According to r2SCAN, In4NPAs2 (R3m) (+1% uniaxial strain along [1-100]) has a mean atomic volume of 24 Å^3/atom.

At the r2SCAN level, Bi1 K2 La1 S4 (P2/m) shows an average K-site bond length (6 nearest neighbors) of 3.227 Å.

According to PBEsol, K1 Li1 O1 (F4̄3m) has an electron effective mass of 0.45 m₀.

At the LDA level, Ge2Bi2S5 (P-3m1) shows a frequency of the lowest Γ-point optical mode (negative values denote imaginary frequencies) of -63.48 cm-1.

According to HSE06, Co2AlGa2 (P-3m1) (remark: without LO-TO splitting) has a highest optical phonon frequency at Γ of 375 cm-1.

According to evGW0@r2SCAN, HfTiS2Se2 (P1) has a calculated E_gap of 1.0 eV.

At the MS2 level, F8 Sn1 Sr2 (C2/m) (remark: doubtful) shows a hole effective mass (harmonic mean over directions) of 2.704 m₀.

At the LDA level, NbHfC (P3m1) shows a ΔE_f of -0.6 eV per atom.

At the HSE06 level, Ru1 Ti2 Zr1 (P4/mmm) (remark: doubtful: it includes the strain energy of another functional's geometry) shows a ΔE_f of -0.4 eV per atom.

At the HSE06 level, Pt5 Rh1 (P4/mmm) shows a mean atomic volume of 15 Å^3/atom.

At the HSE06+D3(BJ) level, Pt1 S6 Sn1 Ti1 (R3) (+2.4% equibiaxial strain in (0001)) shows a calculated direct band gap of 1.248 eV, a strain energy per atom of 10.81 meV/atom and a mean biaxial stress (tension positive) of 3.642 GPa.

At the r2SCAN+SOC level, Nb1 Ru3 (Pm3̄m) (keeping the NbNi₃ lattice) shows a calculated E_gap of 0.0 eV. Experiment gives unstrained Nb1 Ru3 (phase not stated) a band gap of 0 eV (a metal, no gap).

According to LDA, As2 In3 P1 (I4̄m2) has a single-crystal elastic constant C44 of 39.14 GPa, a Poisson's ratio (Hill) of 0.297, a theoretical Vickers hardness (H_v, empirical model) of 4.454 GPa, an isotropic aggregate V_P of 4.334 km s⁻¹, a shear sound speed (polycrystalline) of 2.328 km s⁻¹ and a Debye characteristic temperature from elastic data of 258.9 K.

According to PBEsol, Mo1 N4 Ta2 W1 (Pmm2) (remark: without LO-TO splitting) has a highest optical phonon frequency at Γ of 605 cm-1.

At the r2SCAN level, B2 TiCo (Pm3̄m) (shear strain of +6.75% between the [001] and [110] directions) shows a calculated E_gap of 0.0 eV. In experiments on unstrained TiCo (Pm-3m), the band gap is 0 eV (a metal, no gap).

At the PET-OMat-S (machine-learned potential) level, Ga2Se2Te (I41md) shows a mean atomic volume of 30 Å^3/atom. Experiment gives it a volume of 28.26 Å³/atom (diffraction).

At the HSE06+D3(BJ) level, HfSn2S5Se (P3m1) shows a calculated E_gap of 1.4 eV.

At the PBEsol level, Hg1 Mg1 Te2 (Pmn2₁) (pressure: 1 GPa) shows a frequency of the lowest Γ-point optical mode (negative values denote imaginary frequencies) of 19.68 cm-1.

At the GAM level, Ba2 Ge1 Si3 Sr2 Zn4 (I4mm) shows a ΔE_f of -0.1 eV per atom.

According to HSE06+D3, Ar (Pm3̄n) has a calculated E_gap of 10.0 eV. When Ar (Fm-3m) is measured, the band gap is 14.16 eV (limit of the j=3/2 exciton series).

According to r2SCAN+D3(BJ), Ge1 In1 S3 (C2/m) (-1% equibiaxial strain in (001)) (remark: without LO-TO splitting) has a highest optical phonon frequency at Γ of 432 cm-1.

At the PBEsol level, RbPN2 (I4/mcm) shows a ΔE_f of 0.1 eV per atom.

At the HSE06 level, Se8 Sn3 Zr1 (P2/m) (remark: doubtful) shows a calculated E_gap of 0.3 eV.

At the HSE06 level, Ag2MgHgF6 (R-3) (remark: doubtful) shows a hole effective mass (harmonic mean over directions) of 8.493 m₀.